Simulation summary

PET-OMat-S (machine-learned potential) predicts that Al₅N₄P (space group No. 119) has a V/N of 12.2 A^3/atom.
PBEsol gives Ru₂NiGa₃ (space group No. 123) a V/N of 12.9 A^3/atom.
SG4 predicts that Zn3CdBi2P2N8 (space group P1) has a V/N of 12.6 A^3/atom.
PET-OMat-S (machine-learned potential) predicts that MgZn₂O₃ (space group No. 119) (pressure: 6 GPa) has a V/N of 11.8 A^3/atom.
rSCAN gives Hf2VRu (space group P4/mmm) (remark: not the ground state) a V/N of 17.6 A^3/atom.
r²SCAN+D3(BJ) predicts that V₂CAsP (space group No. 10) has a V/N of 12.1 A^3/atom.
r2SCAN gives VNiGa (space group No. 107) a V/N of 12.4 A^3/atom.
PBEsol predicts that V₅Al (space group No. 65) (pressure: 15 GPa) has a V/N of 12.4 A^3/atom.
r2SCAN predicts that Cd₃InGa₈ (space group No. 115) has a V/N of 20.6 A^3/atom.
LDA gives ordered LaCuGe₀.₅Sn₀.₅ (space group No. 187) a V/N of 22.1 A^3/atom.
rev-vdW-DF2 predicts that ordered Y₂S₂Te₀.₅Se₀.₅ (space group No. 12) has a V/N of 28.4 A^3/atom.
PBEsol predicts that CaMgYZn (space group No. 99) has a V/N of 25.5 A^3/atom.
vdW-DF predicts that La2CuZn (space group R3m) has a V/N of 27.5 A^3/atom.
HISS gives V₃Pd₄ (space group No. 191) a V/N of 13.9 A^3/atom.
PBEsol gives ordered AlSb₀.₅As₀.₅ (space group No. 115) a V/N of 25.9 A^3/atom.
r²SCAN+rVV10 gives CdBi2PbO6 (space group R3) a V/N of 15.0 A^3/atom.
r2SCAN predicts that spinel zinc gallium oxide (space group No. 227) (pressure: 1.5 GPa) has a V/N of 10.3 A^3/atom.
r2SCAN predicts that ScAlN2 (space group P-4m2) has a V/N of 12.4 A^3/atom.
r²SCAN+rVV10 predicts that TiV₂S₄Se₂ (space group No. 164) has a V/N of 19.2 A^3/atom.
HSE06 predicts that Ti4WNi3 (space group P4/mmm) has a V/N of 14.0 A^3/atom.
r²SCAN+rVV10 gives HfMo2Se2Te4 (space group P-6m2) a V/N of 26.4 A^3/atom.
vdW-DF3-opt2 gives dicopper oxide (space group No. 227) a V/N of 24.8 A^3/atom. As measured, Cu2O (Pn-3m) has a volume of 12.96 Å³/atom (diffraction).
PET-OMAD-S (machine-learned potential) gives BaAgP (space group No. 187) a V/N of 25.3 A^3/atom. In the lab, BaAgP (P63/mmc) shows a volume of 25.76 Å³/atom (diffraction).
AM05 predicts that Ag₃P₁₁ (space group No. 8) has a V/N of 20.3 A^3/atom. In experiments on Ag3P11 (Cm), the volume is 20.31 Å³/atom (diffraction).